DFT results

Within revPBE, Na₂CdSnS₄ (space group C2, No. 5) is found to have a volume of 28.8 Å³ per atom.
AuTeI (space group P2₁/c, No. 14) was studied in revTPSS, where its volume equals 34.9 Å³ per atom. When it is measured, the volume is 32.36 Å³/atom (diffraction).
Within r²SCAN+D4, K₂CuNbS₄ (space group Fddd, No. 70) is found to have a volume of 25.9 Å³ per atom. When it is measured, the volume is 26.50 Å³/atom (diffraction).
Within RPBE, CeRh₃ (space group Pm3̄m, No. 221) is found to have a volume of 17.1 Å³ per atom. When it is measured, the volume is 16.28 Å³/atom (diffraction).
Within vdW-DF-cx, phenacite (beryllium silicate) is found to have a volume of 9.0 Å³ per atom. In the lab, it shows a volume of 8.85 Å³/atom (diffraction).
tetragonal strontium carbide (space group I4/mmm, No. 139) was studied in r²SCAN-L, where its volume equals 18.8 Å³ per atom. In experiments on it, the volume is 19.09 Å³/atom (diffraction).
half-Heusler MnPtSn (space group F-43m) was studied in PET-OMat (a learned potential that was trained on PBE), at its own relaxed structure and not DFT's, where its volume equals 20.0 Å³ per atom. Experiment gives it a volume of 20.47 Å³/atom (diffraction).
aluminum iodide (space group P2₁/c, No. 14) was studied in PBE0, where its volume equals 52.5 Å³ per atom. In the lab, it shows a volume of 41.17 Å³/atom (diffraction).
zincblende beryllium sulfide was studied in GGA-PBE, where its volume equals 14.5 Å³ per atom.
rocksalt hafnium nitride was studied in GGA-PBE, where its volume equals 11.8 Å³ per atom. When it is measured, the volume is 11.53 Å³/atom (diffraction).
α-quartz germanium dioxide was studied in RPBE, where its volume equals 15.1 Å³ per atom. Experimentally, GeO2 (P3121) has a volume of 13.53 Å³/atom (diffraction).
hexagonal LaBr3 (space group P63/m) was studied in HSEsol, where its volume equals 30.5 Å³ per atom. Experiment gives LaBr3 (P63/m) a volume of 30.98 Å³/atom (diffraction).
Within DFT-LDA, LiCu3TiS4 (space group P-43m) is found to have a volume of 17.0 Å³ per atom.
sodium beta-alumina (space group P6₃/mmc, No. 194) was studied in PBE0, where its volume equals 10.5 Å³ per atom. Experiment gives it a volume of 10.53 Å³/atom (diffraction).
rocksalt scandium nitride was studied in GGA-PBEsol, where its volume equals 11.1 Å³ per atom. Experiment gives it a volume of 10.94 Å³/atom (diffraction).
α-divanadium carbide was studied in BLYP, where its volume equals 11.3 Å³ per atom. As measured, it has a volume of 10.99 Å³/atom (diffraction).
Within HSEsol, Pb₇O₄(BO₃)Br₃ (space group C2/c, No. 15) is found to have a volume of 20.9 Å³ per atom. As measured, it has a volume of 21.17 Å³/atom (293 K, diffraction).
Within MS2, cubic lanthanum oxide (space group Ia3̄, No. 206) is found to have a volume of 18.1 Å³ per atom. Experimentally, La2O3 (Ia-3) has a volume of 18.62 Å³/atom (diffraction).
Th₇Rh₃ (space group P6₃mc, No. 186) was studied in HSE06+D3, where its volume equals 25.5 Å³ per atom. As measured, it has a volume of 27.40 Å³/atom (diffraction).
aluminum hydride (space group R3̄c, No. 167) was studied in AM05, where its volume equals 8.2 Å³ per atom. When AlH3 (Pnnm) is measured, the volume is 9.52 Å³/atom (293 K, diffraction).
Within HSE, cadmium thiogallate (CdGa₂S₄) is found to have a volume of 23.1 Å³ per atom. Measurements on it find a volume of 22.37 Å³/atom (diffraction).
hercynite (iron aluminate) was studied in vdW-DF3-opt2, where its volume equals 9.7 Å³ per atom. In experiments on FeAl2O4 (Fd-3m), the volume is 9.69 Å³/atom (diffraction).
neodymium(III) telluride (space group Pnma, No. 62) was studied in revPBE, where its volume equals 33.8 Å³ per atom. Measurements on it find a volume of 31.72 Å³/atom (153 K, diffraction).
ottemannite tin sesquisulfide (space group Pnma, No. 62) was studied in RPBE (remark: it relaxed far from the starting structure), where its volume equals 36.6 Å³ per atom. As measured, Sn2S3 (Pnma) has a volume of 23.28 Å³/atom (diffraction).
Within PBE0, SmPO4 (space group P21/c) is found to have a volume of 11.9 Å³ per atom. In the lab, it shows a volume of 11.85 Å³/atom (diffraction).
ZrS3 (space group P21/m) was studied in optB86b-vdW, where its volume equals 20.8 Å³ per atom.
Within BLYP, spinel FeCr2S4 (space group Fd-3m) is found to have a volume of 18.4 Å³ per atom. Experimentally, it has a volume of 17.85 Å³/atom (diffraction).
olivine magnesium orthosilicate was studied in MS2, where its volume equals 10.3 Å³ per atom. As measured, it has a volume of 10.37 Å³/atom (diffraction).
Within optB88-vdW, strontium tetraborate (space group Pmn2₁, No. 31) is found to have a volume of 8.5 Å³ per atom. Measurements on SrB4O7 (Pmn21) find a volume of 8.42 Å³/atom (diffraction).
C15 LaRh₂ was studied in DFT-LDA, where its volume equals 17.7 Å³ per atom. In the lab, it shows a volume of 18.63 Å³/atom (diffraction).
lithium metagermanate (space group Cmc2₁, No. 36) was studied in HSE, where its volume equals 10.6 Å³ per atom. Experimentally, it has a volume of 10.66 Å³/atom (diffraction).
Within vdW-DF-cx, LaAu (space group Pnma, No. 62) is found to have a volume of 26.6 Å³ per atom.